Computed values

Within DFT (PBEsol), Al2InGaO6 [P-3m1] is found to have a ΔE$_{f}$ of -2.42 eV/atom.

Within DFT (PBE), Li4CuCoO4 [P2/m] (+1% biaxial strain in the (001) plane, other dimensions held) is found to have a net magnetization of 0.20 μB/atom.

Zr$_{2}$NbN$_{3}$ [Cmcm, No. 63] was studied in PET-OMat-S (machine-learned potential), where its energy relative to the I4/mmm ordering equals 6.612 meV atom⁻¹.

Measurements on SiC (P63mc) find a volume of 10.34 Å³/atom (8-layer polytype, diffraction). 8H-carborundum was studied in PET-OMat-S (machine-learned potential), where its mean atomic volume equals 10.5 A^3/atom.

A sheet of IrMoO4 was studied in DFT (PBE), where its work function φ equals 6.47 eV.

anti-CdCl2-type cesium monoxide (biaxial ε$_{∥}$ = -0.75%, (0001) plane) was studied in r2SCAN meta-GGA, where its lowest optical phonon frequency at Γ (imaginary shown as negative) equals 52.01 1/cm.

Within DFT-LDA, Cs$_{2}$Pb$_{2}$Cl$_{3}$Br$_{3}$ [Pmmm, No. 47] is found to have a hole effective mass (harmonic mean over directions) of 0.149 m₀.

TeSO$_{6}$ [R$\bar{3}$, No. 148] (P = 1.5 GPa) was studied in DFT (PBEsol), where its calculated smallest valence-to-conduction band gap at the same k-point equals 1.522 eV.

Within rev-vdW-DF2, ZrWC2 [P-6m2] (+2.4% biaxial strain in the (0001) plane, other dimensions held) is found to have an average DOS within approximately ±0.2 eV of the Fermi level of 0.673 states/eV per atom, a ⟨v$_{F}$⟩ of 2.909 10⁵ m/s, a strain energy of 25.27 meV atom⁻¹ and an average in-plane stress (tensile positive) of 13.55 GPa.

Measurements on KTaO3 (phase not stated) find an electron mass of 0.8 m_e (n-type, slightly oxygen-deficient, from transport, transport measurements). Within DFT-LDA, potassium tantalum oxide (KTaO$_{3}$) [R$\bar{3}$, No. 148] is found to have a m$_{e}$* of 3.02 m₀.

In the lab, ScN (Fm-3m) shows a highest zone-centre phonon of 340.7 cm⁻¹ (film, spectroscopic ellipsometry). rock-salt scandium mononitride [Fm$\bar{3}$m, No. 225] (biaxial ε$_{∥}$ = +1%, (111) plane) was studied in DFT (PBE) (remark: without LO-TO splitting), where its maximum zone-center phonon frequency (no LO-TO splitting) equals 267 1/cm.

Ta$_{3}$AlC$_{2}$ MAX phase (under biaxial strain of -2.25% in the (0001) plane, other dimensions fixed) was studied in PET-OMAD-S (machine-learned potential), where its strain energy equals 21.20 meV atom⁻¹ and its average in-plane stress (tensile positive) equals -12.32 GPa.

IrSbSe [Pca2$_{1}$, No. 29] (lattice fixed to that of IrSbS) was studied in HSEsol, where its calculated E$_{gap}$ equals 1.44 eV.

Within MACE-MPA-0 (machine-learned potential), Al$_{5}$BN$_{6}$ [P3m1, No. 156] is found to have a mean atomic volume of 9.9 A^3/atom.

Within HSE06@PBE, InGaAlP$_{3}$ [Imm2, No. 44] is found to have a calculated smallest valence-to-conduction band gap at the same k-point of 2.280 eV.

Within PET-OMat-S (machine-learned potential), Ti$_{2}$TaAlC$_{2}$ [P6$_{3}$/mmc, No. 194] is found to have a mean atomic volume of 13.1 A^3/atom.